Calculated properties

crystal & symmetry & system & method & remark & result & observed \\
\hline
SnP2O7 & P-1 & - & r²SCAN+rVV10 & - & density 3.68 g cm⁻³; E_compound − E_competing phases -94 meV atom⁻¹; atomisation energy per atom 5.33 eV/atom & - \\
Nb8O13(OH) & P2/m & - & DFT-r2SCAN & - & E_f -2.5 eV/atom & - \\
Zn4Fe2O7 & P21/m & - & r²SCAN+U & - & magnetic moment per atom 0.0 Bohr magnetons per atom & - \\
Ti4N5H & I4 & (100) slab & DFT-r2SCAN & - & surface energy γ 1.5 J/m2 & - \\
Zn6Sc5N9 & R-3m & - & DFT-r2SCAN & - & density 5.43 g cm⁻³; E_compound − E_competing phases 10 meV atom⁻¹ & - \\
Sn5O6 & P21 & - & DFT-r2SCAN & - & E_f -1.5 eV/atom & - \\
MgBe3Po2Te2 & P-4m2 & - & r²SCAN+rVV10 & - & calculated band-gap energy 2.1 eV & - \\
Zn2SiO4 phase III & - & - & a search for surface states (r²SCAN) & may differ on a face or cut of like energy & calculated extent of unoccupied surface states into the band gap 0.00 eV; calculated energy by which filled surface states extend into the bandgap 0.38 eV; calculated energy range of the band gap covered by surface states 0.38 eV & - \\
AcBN2 & R-3c & - & r²SCAN+rVV10 & - & E_f -1.5 eV/atom & - \\
Rh5CuIn6 & Pmmn & (010) slab & r²SCAN+rVV10 & - & surface energy γ 1.4 J/m2 & - \\
FeSi-type RuSi & - & - & r²SCAN+rVV10 & - & E_f -0.7 eV/atom & RuSi (phase not stated): formation enthalpy -84.5 kJ/mol, or -0.438 eV/atom (298 K) \\
Ca5Ir2ICl & I4/mcm & - & DFT-r2SCAN & - & bulk modulus B0 39 GPa & - \\
CdCN2 & R-3m & - & HSEsol & - & volume 13 Å^3/atom & volume 13.10 Å³/atom (diffraction) \\
WSi & P4/mmm & (001) surface, slab: large & RPBE & - & E_ads(C) from RPBE 1.65 eV; E_ads(O) from RPBE -0.27 eV; RPBE adsorption energy of C relative to that of O 1.92 eV & - \\
Ca2TiO4 & P21/c & - & DFT-r2SCAN & - & volume 14 Å^3/atom & - \\
Ti12Al4C9 & C2/m & - & DFT-r2SCAN & - & E_f -0.8 eV/atom & - \\
Cs4NiPtAs4 & Amm2 & (010) slab & the study of adsorption in HSE06 (starting from r²SCAN's structures) & - & adsorption energy E_ads of CO calculated with the HSE06 hybrid functional -0.55 eV & - \\
Mo9O26 & P2/c & - & r²SCAN+U & - & shear modulus G 50 GPa; elastic modulus 128 GPa & - \\
CaGeN2 & Pca21 & - & an estimate of Ce³⁺'s light (r²SCAN+U ΔSCF and a learned potential's force constants) & - & Ce(III) luminescence Stokes shift (est.) 0.30 eV; estimated spectral width of each of the two luminescence bands of trivalent cerium at 300 K 226 meV & - \\
BiAs3O6 & P212121 & - & DFT-r2SCAN & - & E_f -1.3 eV/atom & - \\
V2O5 & P4/n & - & r²SCAN+U+rVV10 & - & calculated Eg (direct) 1.76 eV & V2O5 (Pmmn): smallest direct gap 2.3 eV (powder, diffuse reflectance) \\
La2(O2)3 & R-3c & - & DFT-r2SCAN & - & E_f -2.3 eV/atom & - \\
high-BaSi2O5 & - & (001) slab & DFT-r2SCAN & - & E_vac − E_CBM (semilocal DFT) -0.26 eV; ionization potential (semilocal DFT) 5.22 eV & - \\
Rb2AgSbTe4 & Fddd & - & DFT-HSE06 & - & calculated Eg (direct) 0.06 eV; calculated electronic band gap Eg with SOC included 0.00 eV & - \\